Computed values

NiPt3Si4 [P21/m] by r2SCAN → formation energy -0.63 eV per atom
LiBa4CaSi8B4O28 [Cm, No. 8] by PBE0 → formation energy -2.90 eV per atom
BaMgTe2O7 [Ama2] by r²SCAN+rVV10 → formation energy -2.04 eV per atom
hafnium zirconium nitride (Hf3ZrN4) [Pm-3m, No. 221] by r2SCAN → formation energy -1.89 eV per atom
SrMnSbF [P4/nmm] by r2SCAN → formation energy -2.06 eV per atom
MgTiTeO6 [P4_2nm, No. 102] by r²SCAN+U → formation energy -2.37 eV per atom
Sc7V9O24 [P1] by r²SCAN+U → formation energy -3.13 eV per atom
VSi23O48 [P1, No. 1] by r2SCAN → formation energy -2.97 eV per atom
lithium lead iodide (LiPbI3) [R-3, No. 148] by r²SCAN+rVV10 → formation energy -0.96 eV per atom
nickel manganese oxide (Ni2Mn3O8) [C2/m, No. 12] by r²SCAN+U+rVV10 → formation energy -1.66 eV per atom
manganese iron phosphide (Mn3FeP4) [Pm, No. 6] by r2SCAN → formation energy -0.53 eV per atom
niobium carbide (Nb3C2) [C2/m, No. 12] by r2SCAN → formation energy -0.60 eV per atom
Zn2SnGeAs4 [I-4, No. 82] by HSE06 → formation energy -0.23 eV per atom
intermetallic Ag13Ga2 [P-1, No. 2] by r²SCAN+rVV10 → formation energy 0.00 eV per atom
Zr12Cu12O4S [R3m, No. 160], no spin by r2SCAN → formation energy -0.96 eV per atom
altaite (PbTe) by r²SCAN+rVV10 → formation energy -0.49 eV per atom; vs measured: formation enthalpy = -70.6 kJ/mol (at 298 K)
DyCd [Pm-3m] by r2SCAN → formation energy -0.39 eV per atom
intermetallic Ti47CrIn16 [Cm, No. 8] by r2SCAN → formation energy -0.18 eV per atom
intermetallic Ti6Rh7Ga16 [Fm-3m, No. 225] by r2SCAN → formation energy -0.60 eV per atom
barium hafnium ruthenium oxide (Ba16Hf7RuO32) [P4/mmm, No. 123] by PBEsol → formation energy -3.08 eV per atom
Ir8As23N [Pm, No. 6] by HSE06 → formation energy -0.46 eV per atom
Ga8SbP7 [F-43m, No. 216] by r2SCAN → formation energy -0.44 eV per atom
intermetallic Dy2FeCo2 [Immm, No. 71] by r2SCAN → formation energy -0.12 eV per atom
niobium molybdenum oxide (NbMo31O48) [R3, No. 146] by r²SCAN+U → formation energy -1.93 eV per atom
Ta2Ru [I4/mmm] by r2SCAN → formation energy -0.34 eV per atom
strontium calcium gold oxide (Sr4CaAu2O8) [I4/mmm, No. 139] by r2SCAN → formation energy -2.18 eV per atom
intermetallic LaCu4Zn8 [I4/mmm, No. 139] by r2SCAN → formation energy -0.20 eV per atom
Sb2TeSe2 [R3m, No. 160] by r²SCAN+D4 → formation energy -0.23 eV per atom
cesium copper niobium selenide (Cs2CuNbSe4) [Fddd, No. 70] by r²SCAN+rVV10 → formation energy -1.16 eV per atom
intermetallic TmPt2 [Fd-3m, No. 227] by r2SCAN → formation energy -1.20 eV per atom
A15 Mo3Os by PBEsol → formation energy 0.01 eV per atom
niobium zinc gallium carbide (Nb4ZnGaC2) [P-6m2, No. 187] by r2SCAN → formation energy -0.52 eV per atom